{"formula": "ZrTe", "sg": "P-6m2", "case": "Cd atom occupying a Zr lattice site (Cd(Zr)), 1 out of 18", "xc": "HSE", "mean density of states in a window of roughly ±0.4 eV centred on EF [states/eV per atom]": 0.222}
{"formula": "NiCuIn3", "sg": "P3m1", "case": "Ge atom occupying an In lattice site (Ge(In)) (next to 3 Cu, 6 In and 2 Ni), 1 out of 18", "xc": "r²SCAN", "substitutional energy [eV]": 0.6}
{"formula": "Hf2NiAg3", "sg": "P4mm", "case": "(110) surface, film 9.7 angstroms in thickness", "xc": "r²SCAN", "remark": "doubtful: it includes the strain energy of another functional's geometry", "surface energy σ [J m⁻²]": 1.5}
{"formula": "CsCuC2", "sg": "P42/mmc", "case": "neutral Cu vacancy (V(Cu)), pure-element reservoirs, 32-atom supercell", "xc": "r²SCAN+D3(BJ)-ATM", "defect formation energy [eV]": 3.5}
{"formula": "Pb5CdS6", "sg": "P-3m1", "case": "(10-10) surface, film 10.7 angstroms in thickness", "xc": "HISS+SOC", "calculated Eg^dir [eV]": 1.319}
{"formula": "InI2", "case": "(001)-oriented film, ≈11 Å thick, I → Br substitution at the outermost I sites", "xc": "HSE12", "calculated electronic band gap [eV]": 3.0}
{"formula": "LiSeAsS", "sg": "Cm", "case": "Si atom occupying an As lattice site (Si(As)), Si doping level: 25%", "xc": "LDA", "calculated electronic gap between occupied and empty levels [eV]": 0.000}
{"formula": "CrPd4Au4", "sg": "I4/mmm", "case": "(110) surface, film 11.9 angstroms in thickness", "xc": "HSEsol", "remark": "not the ground state", "calculated electronic band gap [eV]": 0.0}
{"formula": "Ga3P2As", "sg": "Cc", "case": "neutral As-on-P antisite (site 1 of 2), 36-atom cell, from the pure elements", "xc": "GGA-PBEsol", "defect formation energy [eV]": 0.2}
{"formula": "SrMgIn3", "sg": "I-4m2", "case": "(100) surface, film 7.0 angstroms in thickness", "xc": "r²SCAN", "surface energy σ [J m⁻²]": 0.8}
{"formula": "Mg6Y6Rh2Ag2ZnAu", "sg": "P-6", "xc": "PET-MAD-S 1.6 (machine-learned potential)", "B0 [GPa]": 61}
{"formula": "Te2As2Se", "case": "neutral antisite Te on the Se sublattice (Te(Se)) in a sheet, 60-atom supercell", "xc": "vdW-DF3-opt2", "electron affinity (EA) [eV]": 4.4}
{"formula": "HfO2", "sg": "Pbcn", "case": "(100) surface, film 9.8 angstroms in thickness", "xc": "LDA", "remark": "doubtful: it includes the strain energy of another functional's geometry", "surface energy σ [J m⁻²]": 2.1}
{"formula": "WMoSiGe3", "sg": "Cm", "case": "(010) surface, film 4.9 angstroms in thickness", "xc": "GGA-PBEsol", "calculated electronic band gap [eV]": 0.0}
{"formula": "CaAg2Ga", "sg": "R-3m", "case": "(10-10) surface, film 6.5 angstroms in thickness", "xc": "HISS", "work function Φ [eV]": 3.4}
{"formula": "CrSCl", "sg": "Pmmn", "xc": "PBEsol+DMFT", "largest long-lived d-shell local moment in the paramagnetic state [Bohr magnetons]": 3.124, "maximum equal-time d-shell moment [Bohr magnetons]": 3.321}
{"formula": "HfTeSe4", "case": "sheet", "xc": "HSE", "electron affinity (EA) [eV]": 4.4}
{"formula": "Pb3CdS2Se2", "sg": "R-3m", "case": "(11-20) surface, 10.4 Å film", "xc": "HISS+SOC", "electron affinity (EA) [eV]": 4.4}
{"formula": "Ag3AsS4", "sg": "Pmn21", "xc": "MS0", "calculated electronic band gap [eV]": 0.9}
{"formula": "Ti2Ag", "sg": "I4/mmm", "xc": "r²SCAN", "heat of formation [eV/atom]": -0.1, "experiment": "formation enthalpy -6.901 kJ/mol (powder, direct synthesis calorimetry)"}
{"formula": "Al2B5N7", "sg": "Cm", "case": "neutral B vacancy (V(B)) (site 1 of 3), pure-element reservoirs, 42-atom supercell", "xc": "optB88-vdW", "remark": "doubtful: it includes the strain energy of another functional's geometry", "defect formation energy [eV]": 7.4}
{"formula": "Sc3InGaN5", "sg": "Imm2", "case": "(010) surface, 4.5 Å film", "xc": "PET-MAD-S 1.6 (machine-learned potential)", "surface energy σ [J m⁻²]": 1.1}
{"formula": "SrCaAu2Zn2", "sg": "P-3m1", "case": "(11-20) surface, film 4.5 angstroms in thickness", "xc": "GGA-PBEsol", "work function Φ [eV]": 3.2}
{"formula": "ZnAl", "sg": "P4/nmm", "case": "neutral O at an interstitial site (O(i)), 32-atom supercell", "xc": "r²SCAN", "remark": "doubtful", "mean density of states in a window of roughly ±0.4 eV centred on EF [states/eV per atom]": 0.308}
{"formula": "ZrGeO4", "sg": "I41/amd", "xc": "r²SCAN", "me* [mₑ]": 0.66}
{"formula": "Sc5PtAu4", "sg": "P4/mmm", "case": "(110) surface, film 9.4 angstroms in thickness", "xc": "HSE", "calculated electronic band gap [eV]": 0.0}
{"formula": "Ag2CuAl", "sg": "C2/m", "xc": "BLYP", "mean density of states in a window of roughly ±0.4 eV centred on EF [states/eV per atom]": 0.302}
{"formula": "La4Hf3O12", "sg": "R-3", "xc": "MACE-MPA-0 (machine-learned potential)", "heat of formation [eV/atom]": -3.7}
{"formula": "Ta2CSi", "sg": "P63/mmc", "case": "neutral Ta self-interstitial (Ta(i)), 32-atom supercell", "xc": "r²SCAN", "mean density of states in a window of roughly ±0.4 eV centred on EF [states/eV per atom]": 0.324}
{"formula": "Sr2AgGa3", "sg": "Fmmm", "xc": "r²SCAN", "mean density of states in a window of roughly ±0.4 eV centred on EF [states/eV per atom]": 0.542}
{"formula": "ordered Ta0.8Nb0.2Mo", "sg": "P4/mmm", "case": "(110) surface, film 6.8 angstroms in thickness", "xc": "r²SCAN+D3(BJ)-ATM+SOC", "remark": "doubtful", "mean density of states in a window of roughly ±0.2 eV centred on EF [states/eV per atom]": 0.952}
{"formula": "TaWS2Se2", "case": "2D sheet", "xc": "rMS-RPBEl", "remark": "doubtful", "work function Φ [eV]": 5.6}